Computed values

According to PET-OMat-S (machine-learned potential), a neutral C vacancy in Ti3CN2 (space group P-3m1) (24-atom cell, from the pure elements) has a formation energy of 1.05 eV.
At the PBEsol level, IrCo₃ (space group P6̄m2) shows an a-axis lattice constant of 2.582 Å and a cell parameter along the c axis of 8.046 Å.
According to PBEsol, the (101̄0) surface of wurtzite GaN (space group P6₃mc) (film thickness 8.3 Å) has a calculated smallest direct gap of 1.638 eV. As measured, bulk GaN (hexagonal, P63mc) has a band gap of 3.4 eV.
At the LDA level, a two-dimensional (2D) nanosheet of ZrSnS₄ (space group P2/m) (1 ML) (remark: doubtful: it includes the strain energy of another functional's geometry) shows a ΔHf of -0.98 eV per atom.
At the PBE+D3(BJ) level, Ga₂AlN₃ (space group P3m1) shows a calculated largest Eg near the Fermi energy of 2.202 eV and a calculated gap between the highest occupied and lowest unoccupied levels of 2.202 eV. Measurements on Ga2AlN3 (alloy, P63mc) find a band gap of 4.09 eV (film, photoluminescence peak).
At the r²SCAN level, Lu on the Sr site in SrCu₂O₃ (space group Pmmn) (1-in-8 replacement) shows an electronic density of states near the Fermi level (within about 0.4 eV) of 0.308 states/eV per atom.
At the LDA level, the (11-20) surface of TlVC2 (space group R3m) (3.5 Å film) shows a calculated bandgap energy of 0.19 eV.
According to r²SCAN, Ga on the Ge site (site 12 of 13) in Ge₁₃Si (space group R3m) (7.69% Ga doping) has an a-axis lattice constant of 3.994 Å, a cell parameter along the c axis of 68.90 Å, an average of the 4 shortest interatomic distances from the doping site of 2.464 Å and a ΔV_atom/V_atom of 0.218 %.